compound	symmetry	system	observed	method	result
ordered Ge0.625Si0.375	#156	-	-	DFT (PBEsol)	a-axis lattice constant 3.943 angstrom; lattice constant c 12.94 angstrom
α-Zr	-	-	a = 3.23, c = 5.14 Å (α)	DFT (PBE)	a-axis lattice constant 3.232 angstrom; lattice constant c 5.171 angstrom
monoclinic GeAs	C2/m	-	density 5.37 g/cm³ (SiAs type, directly measured density)	r2SCAN+D3(BJ)	a-axis lattice constant 15.81 angstrom; length of lattice vector b 3.790 angstrom; lattice constant c 9.564 angstrom; crystallographic density Dx 5.251 g cm⁻³; mean nearest-neighbor separation 2.448 angstrom; angle β between the conventional lattice vectors a and c 102.4 deg
InAlTe3	#148	-	-	DFT (PBEsol)	a-axis lattice constant 7.190 angstrom; lattice constant c 19.52 angstrom; crystallographic density Dx 5.981 g cm⁻³; mean nearest-neighbor separation 2.793 angstrom; minimum nearest-neighbour distance 2.771 angstrom
lonsdaleite Ge	-	-	Ge (P63/mmc): a = 3.986, c = 6.577 Å (nanostructure, synchrotron X-ray diffraction); Ge (diamond, Fd-3m): density 5.35 g/cm³ (293 K)	DFT (PBE)	a-axis lattice constant 4.062 angstrom; lattice constant c 6.700 angstrom; crystallographic density Dx 5.040 g cm⁻³; mean nearest-neighbor separation 2.492 angstrom; smallest separation between two non-hydrogen atoms 2.492 angstrom
La3YO6	Pm	F substituting for O (site 6 of 6), 16.7% F	-	DFT (r2SCAN)	a-axis lattice constant 5.885 angstrom; length of lattice vector b 4.046 angstrom; lattice constant c 6.728 angstrom; per-atom volume change ΔV/V0 2.016 %
IrO2	#136	-	a = 4.49, c = 3.14 Å (rutile)	DFT (PBE)	a-axis lattice constant 4.537 angstrom; lattice constant c 3.183 angstrom
ordered SnS1.25Te0.75	#8	Al(Sn) defect (site 4 of 4), 25% Al-doped	-	PBE+D3(BJ)	a-axis lattice constant 25.57 angstrom; length of lattice vector b 3.580 angstrom; lattice constant c 6.585 angstrom; doped-site bond distance d_avg, averaged over the 6 nearest neighbours 2.528 angstrom; per-atom volume change ΔV/V0 -4.595 %